Experiment gives unstrained SiO2 (P42/mnm) an optical gap of 8.75 eV (single crystal, 290 K, optical absorption threshold).
Task: estimate the HSE06@PBE result for SiO2 (I4/mmm) ((001)-plane biaxial strain: +1.5%, cell clamped out of plane).
Answer: computed smallest valence-to-conduction band gap at the same k-point 7.111 eV

Q: What does PBE+D3(BJ) give for Ag3Cu3In2 (Pmm2) (uniaxially strained by +2% along [100])?
A: The near-Fermi-level density of states (DOS, window half-width ≈ 0.2 eV) is 0.286 states/eV per atom.

Task: estimate the GLLB-SC result for HfSSe (P2/m) (-0.5% uniaxial strain along [001]).
Answer: computed electronic band gap 1.09 eV

Q: What does PBEsol+D3 give for ordered Cd0.5Hg0.5S0.5Te0.5 (P3m1) (remark: without LO-TO splitting)?
A: The maximum zone-center phonon frequency (no LO-TO splitting) is 278 cm⁻¹.

Q: What does DFT-PBEsol give for CrGaF5 (Immm) ((010)-plane biaxial strain: +3%)?
A: The longest Ga bond length in the first coordination shell is 1.955 angstrom and the out-of-plane strain normal to (010) is -1.547 %.

Task: estimate the vdW-DF-cx result for ZnSnO2 (P4mm).
Answer: cell volume per atom 16.1 Å³ per atom

Q: What does DFT-r2SCAN give for TiSiC2 (P3m1) (+2% biaxial strain in the (0001) plane)?
A: The strain energy is 10.50 meV per atom and the direction-averaged in-plane stress σ_ip (positive for tension) is 7.446 GPa.

Task: estimate the revTPSS result for ZrV5CN5 (P3m1).
Answer: computed electronic band gap 0.00 eV

Experimentally, unstrained LaCo5 (P6/mmm) has a density of 8.03 g/cm³ (X-ray density).
Q: What does DFT (LDA) give for LaCo5 (Cccm) (uniaxially strained by -2.4% along [010])?
A: The lattice parameter a is 4.974 angstrom, the b-axis length is 8.232 angstrom, the unit-cell parameter c is 7.684 angstrom, the D_calc is 9.153 g/cm^3, the mean nearest-neighbour (NN) spacing is 2.412 angstrom and the d_min(La–first shell) is 2.635 angstrom.

Q: What does DFT-r2SCAN give for Co2HfSi2 (I4/mmm) ((001)-plane biaxial strain: +0.8%)?
A: The near-Fermi-level density of states (DOS, window half-width ≈ 0.2 eV) is 0.466 states/eV per atom.

Q: What does DFT-PBE give for ordered CdSe0.5Te0.5 (P3m1) ((0001)-plane biaxial strain: +1.6%) (remark: doubtful: the gap is so narrow that the bands may be inverted)?
A: The direction-averaged hole mass m_h (harmonic mean) is 0.110 m₀.

Task: estimate the DFT-PBE result for PtNiSi (F-43m).
Answer: near-Fermi-level density of states (DOS, window half-width ≈ 0.2 eV) 0.533 states/eV per atom and ⟨v_F⟩ 5.502 10⁵ m/s

Task: estimate the DFT-PBEsol result for Li2AgGe (Fm-3m).
Answer: D_calc 5.469 g/cm^3, mean nearest-neighbour (NN) spacing 2.676 angstrom, lattice parameter a 6.180 angstrom and avg. NN distance at the Ge site (8 neighbors) 2.676 angstrom

Task: estimate the DFT-r2SCAN result for PbCdSeTe (R3m) (+3% uniaxial strain along [11-20]).
Answer: cell volume per atom 29.0 Å³ per atom

Q: What does PET-OMat-S (machine-learned potential) give for MgCo2O3 (P3m1)?
A: The cell volume per atom is 12.3 Å³ per atom.

Q: What does HSE06@PBE give for MoSeTe (P63mc)?
A: The computed smallest valence-to-conduction band gap at the same k-point is 1.759 eV.

Q: What does MACE-MPA-0 (machine-learned potential) give for trilayer nickelate La4Ni3O8 ((100)-plane biaxial strain: +2%, cell clamped out of plane)?
A: The strain energy is 4.819 meV per atom and the direction-averaged in-plane stress σ_ip (positive for tension) is 2.904 GPa.

Task: estimate the DFT-PBEsol result for HfZr2N3 (I4/mmm) (+2% biaxial strain in the (100) plane) (remark: doubtful: the k-mesh, or the interpolation on it, may be too coarse).
Answer: near-Fermi-level density of states (DOS, window half-width ≈ 0.2 eV) 0.308 states/eV per atom

Q: What does DFT (LDA) give for Al5P2As2Sb (Imm2)?
A: The cell volume per atom is 22.6 Å³ per atom.

Q: What does revTPSS give for ordered W0.6Mo0.4 (Fmmm) ((001)-plane biaxial strain: -2%)?
A: The near-Fermi-level density of states (DOS, window half-width ≈ 0.2 eV) is 0.496 states/eV per atom.

Q: What does DFT (LDA) give for ZrSiC2 (P3m1) (remark: doubtful)?
A: The effective mass of electrons is 0.48 m₀.

As measured, AgAsSe2 (R-3m) has a volume of 22.54 Å³/atom (diffraction).
Q: What does DFT-PBEsol give for AgAsSe2 (P3m1)?
A: The cell volume per atom is 26.1 Å³ per atom.

Q: What does DFT-PBEsol give for Y2Sc2AlN5 (Cm) (-3.6% axial strain along [100] at fixed cross-section)?
A: The strain energy is 20.19 meV per atom and the uniaxial stress (+ tensile, − compressive) is -15.41 GPa.

In experiments on MnS (α, Fm-3m) at ambient pressure, the ordered moment is 5 μB (for Mn, 4.2 K).
Q: What does DFT-HSE06 give for MnS (P63/mmc) (P = 15 GPa)?
A: The maximum site-projected spin moment is 3.745 μB.

Task: estimate the DFT-PBEsol result for RuNi3GeSi3 (Pm).
Answer: D_calc 7.185 g/cm^3, mean nearest-neighbour (NN) spacing 2.319 angstrom, lattice parameter a 5.424 angstrom, b-axis length 3.076 angstrom, unit-cell parameter c 6.013 angstrom and angle between the a and c axes of the conventional cell 90.15 degrees

Q: What does PET-MAD-S 1.6 (machine-learned potential) give for 2H-SiC (P63mc)?
A: The total energy with respect to the Cm structure is -966.2 meV per atom.

Q: What does DFT-HSE06 give for LuPbAsI2 (P-6m2)?
A: The computed electronic band gap is 1.33 eV.

Q: What does DFT-PBEsol give for Sn2C (I41/amd)?
A: The cell volume per atom is 17.7 Å³ per atom.

Task: estimate the DFT-PBEsol result for W2MoSi6 (C2/m).
Answer: cell volume per atom 13.4 Å³ per atom

Task: estimate the HSE06@PBE result for InGaAlP3 (Imm2).
Answer: computed smallest valence-to-conduction band gap at the same k-point 2.287 eV

Task: estimate the DFT-PBE result for ordered CeAlGe0.5Si0.5 (Imm2) (uniaxially strained by +2% along [001]).
Answer: longest Al bond length in the first coordination shell 2.498 angstrom and mean lateral strain ε_lat -0.629 %

Q: What does DFT-PBEsol give for KYAu10 (P6/mmm)?
A: The D_calc is 14.40 g/cm^3, the mean nearest-neighbour (NN) spacing is 2.843 angstrom, the lattice parameter a is 5.528 angstrom, the unit-cell parameter c is 9.140 angstrom and the mean first-shell distance at the Au site is 2.779 angstrom.